| Crystal | Space group | System | Functional | Remark | Result | expt. |
|---|---|---|---|---|---|---|
| CuNi2Ru | P-6m2 | (11-20) facet, t_film = 3.8 Å | r2SCAN meta-GGA | - | density of states within about 0.2 eV of the Fermi energy 1.006 states/eV per atom; spin polarization P close to the Fermi level -22.92 %; maximum atom-resolved spin moment 1.235 Bohr magnetons | - |
| GaMo2C MAX phase | P63/mmc | substitutional gold impurity at the molybdenum site, sublattice concentration 1/16 | r2SCAN meta-GGA | - | density of states within about 0.4 eV of the Fermi energy 0.515 states/eV per atom | - |
| Al5Ru6Mo | Immm | (001) facet, t_film = 6.3 Å | HISS | - | density of states within about 0.2 eV of the Fermi energy 0.272 states/eV per atom | - |
| SrPdCuGe2 | I-4m2 | - | r2SCAN meta-GGA | - | average volume per atom 19.2 Å³/atom | - |
| PtK4P2 | R-3m | neutral platinum antisite on the phosphorus site, supercell size: 28 atoms | DFT-LDA | - | density of states within about 0.4 eV of the Fermi energy 0.704 states/eV per atom | - |
| CaSrBa2Te4 | P2/m | - | r2SCAN meta-GGA | - | conduction-band effective mass 0.37 m_e | - |
| ZnSc2Mg | P4mm | substitutional gallium impurity at the zinc site, sublattice concentration 1/8 | DFT (PBEsol) | - | substitution energy E_sub -0.49 eV | - |
| InZnZr2 | I4/mmm | - | r2SCAN+SOC | - | density of states within about 0.2 eV of the Fermi energy 0.713 states/eV per atom; average Fermi velocity 4.254 10⁵ m/s | - |
| L10 NiMn | - | - | DFT (PBEsol) | - | average volume per atom 11.8 Å³/atom | volume 11.89 Å³/atom (diffraction) |
| MgY2Rh4P3 | C222 | Lu substituting for Y, 1 in 6 | PET-OMAD-S (machine-learned potential) | - | substitution energy E_sub 0.37 eV | - |
| alpha-nickel molybdate | - | substitutional antimony impurity at the nickel site (site 2 of 2), sublattice concentration 1/4 | TASK | - | total spin magnetic moment of the cell 4.989 Bohr magnetons; maximum atom-resolved spin moment 1.701 Bohr magnetons | - |
| V4In2CN | P-3m1 | P substituting for N, 1 in 4 | r2SCAN meta-GGA | - | a 3.075 angstrom; length of lattice vector c 13.34 angstrom; avg. dopant–NN distance (6 neighbors) 2.228 angstrom; change in cell volume per atom 4.039 % | - |
| Ba3Ag2Sn2 | - | (001) film, about 8 Å thick (on the ordered crystal's own axes), with Pb for the outermost Sn | rMS-RPBEl | - | WF 2.57 eV | - |
| Ga2GeSe | I-42d | (110) facet, t_film = 6.1 Å | HISS | - | E_vac − E_VBM 5.32 eV | - |
| WTaS3Se | Pm | neutral hydrogen interstitial defect, 24-atom supercell, elemental reference states | HSE06+D3(BJ) | doubtful: it includes the strain energy of another functional's geometry | formation enthalpy -0.40 eV | - |
| ZnCd2PbSe4 | Cm | (010) facet, t_film = 8.5 Å | HSE06 hybrid DFT | - | mean NN distance 2.547 angstrom; distance between the top and bottom atomic planes of the slab 7.261 angstrom; shortest interatomic contact 2.375 angstrom | - |
| Sb2SeTe2 | P-1 | neutral vacancy on the tellurium sublattice (site 1 of 3), 30-atom supercell, elemental reference states | SevenNet-l3i5+D3(BJ) (machine-learned potential) | - | formation enthalpy 1.08 eV | - |
| Ni9SiSb2 | P4/mmm | neutral nickel antisite on the antimony site, supercell size: 48 atoms | r2SCAN meta-GGA | - | density of states within about 0.4 eV of the Fermi energy 0.748 states/eV per atom; spin polarization P close to the Fermi level -9.45 %; total spin magnetic moment of the cell 1.255 Bohr magnetons; maximum atom-resolved spin moment 0.827 Bohr magnetons | - |
| NdKS2 | R-3m | - | BEEF-vdW | - | total magnetic moment per atom 0.75 Bohr magnetons per atom | - |
| chromium monoboride | - | thin (100)-oriented layer, ≈9-Å-thick layer | DFT (PBEsol) | - | WF 4.67 eV | - |
| Hf3C2N | P-3m1 | - | r2SCAN meta-GGA | - | a 3.258 angstrom; length of lattice vector c 7.978 angstrom; density 12.99 g cm⁻³; mean NN distance 2.281 angstrom; shortest interatomic contact 2.258 angstrom | - |
| SnAg3 | - | thin (100)-oriented layer, ~9 Å thick ({11-20} of the parent hexagonal lattice), outermost Ag replaced by Au | r2SCAN meta-GGA | - | WF 4.65 eV | - |
| Nb4MgO10 | P1 | substitutional zirconium impurity at the niobium site (site 4 of 4), sublattice concentration 1/8 | r2SCAN meta-GGA | - | a 5.034 angstrom; b 5.648 angstrom; length of lattice vector c 6.936 angstrom; avg. dopant–NN distance (6 neighbors) 2.106 angstrom; change in cell volume per atom 1.131 % | - |
| AlSiP3 | Pnma | (100) facet, t_film = 8.8 Å | HSEsol | doubtful: the cells may differ in a second way, such as a distortion that only some of them made, so their differences needn't come from the stated change | E_vac − E_VBM 5.25 eV | - |
| InCu4Dy | F-43m | substitutional silver impurity at the indium site, sublattice concentration 1/4 | r2SCAN meta-GGA | doubtful: the cells may be in different spin or electronic states, so their differences needn't come from the stated change | density of states within about 0.4 eV of the Fermi energy 0.919 states/eV per atom; spin polarization P close to the Fermi level -60.62 %; total spin magnetic moment of the cell 19.3 Bohr magnetons; maximum atom-resolved spin moment 4.727 Bohr magnetons | - |
| FeBiScMnO6 | R3 | - | DFT (PBEsol) | - | total magnetic moment per atom 0.70 Bohr magnetons per atom | - |
| AuYSi | P-6m2 | (11-20) facet, t_film = 4.3 Å | DFT-LDA | doubtful: it includes the strain energy of another functional's geometry | surface energy σ 1.64 J/m² | - |
| MnFe2PtNi2 | P4mm | neutral Fe-on-Mn antisite, 54-atom cell | r2SCAN meta-GGA | not the ground state | average nearest-neighbor outward relaxation at the defect site -0.021 angstrom; maximum host-atom displacement 0.043 angstrom | - |
| Ga2In3Te3Se2 | I4/mmm | (100) facet, t_film = 8.3 Å | DFT-LDA | doubtful: it includes the strain energy of another functional's geometry | surface energy σ 0.41 J/m² | - |
| Hf4SeS | P-6m2 | Cl substituting for S, 1 in 4 | HSE12s | - | density of states within about 0.4 eV of the Fermi energy 0.480 states/eV per atom | - |
| B2CS | I-42d | - | HSE06 hybrid DFT | - | average volume per atom 8.7 Å³/atom | - |
| Ti6SnSb2 | P-62m | (10-10) surface, 6.2 Å film | r2SCAN+SOC | doubtful: it includes the strain energy of another functional's geometry | surface energy σ 1.59 J/m² | - |